Calculations on hexagonal Co4InBi in No. 187 with PBEsol yield a formation energy of 0.38 eV/atom.
Calculations on hexagonal SrAgAs in No. 194 (+2.4% [1-100] uniaxial strain) with MACE-MPA-0 (machine-learned potential) yield a lowest optical phonon at the zone centre (negative if imaginary) of 54.22 cm⁻¹.
With PBEsol, we obtain for cubic Cs2LiBiBr6 in No. 225 (-0.5% [111] uniaxial strain) a volume of 33.7 Å³/atom.
Calculations on monoclinic Y2InAlN4 in No. 10 with r²SCAN yield a volume of 12.6 Å³/atom.
With PBE, we obtain for TiTaNb5Ru7 in Amm2 (-2% uniaxial strain along [100]) a lattice constant a of 3.018 Å, a lattice constant b of 4.489 Å, a lattice constant c of 32.50 Å, a density of 10.57 g/cm³, a mean distance to the nearest neighbour of 2.655 Å and a shortest distance from Ru to its first shell of neighbours of 2.556 Å.
Calculations on rhombohedral MoV4N5 in No. 166 (at 8 GPa) with PBEsol yield a lattice constant a of 2.863 Å, a lattice constant c of 36.18 Å, a density of 7.170 g/cm³ and a mean distance to the nearest neighbour of 2.027 Å.
With PBE+U, we obtain for hexagonal Gd3FeGaS7 in No. 173 a largest spin moment on one atom of 6.870 μB.
Calculations on L10 FePt (at 10 GPa) with PBE yield a Drude plasma energy (along c) of 6.114 eV, a resistivity times mean free path, ρλ (mean over directions) of 7.640 10⁻¹⁶ Ω m², a resistivity times mean free path, ρλ (in the basal plane) of 6.780 10⁻¹⁶ Ω m² and a resistivity times mean free path, ρλ (along c) of 10.24 10⁻¹⁶ Ω m².
Calculations on rhombohedral Cu5Ge2 in No. 166 (ε_biax = -3.6% in the (0001) plane) with PBE yield a density of states within about 0.2 eV of the Fermi level of 0.312 states/eV per atom, an energy relative to the unstrained cell of 26.48 meV/atom and a mean in-plane stress, positive in tension of -8.202 GPa.
With HSE06@PBE, we obtain for monoclinic CdZn3Te4 in No. 8 a calculated smallest direct gap of 1.890 eV.
With PET-OMat-S (machine-learned potential), we obtain for cubic Ag3SbTe4 in No. 221 a bulk modulus of 56 GPa.
Experiment gives SrZn2P2 (P-3m1) a smallest direct gap of 1.89 eV (powder, diffuse reflectance). With HSE06, we obtain for trigonal SrZn2P2 in No. 164 a calculated smallest direct gap of 1.890 eV.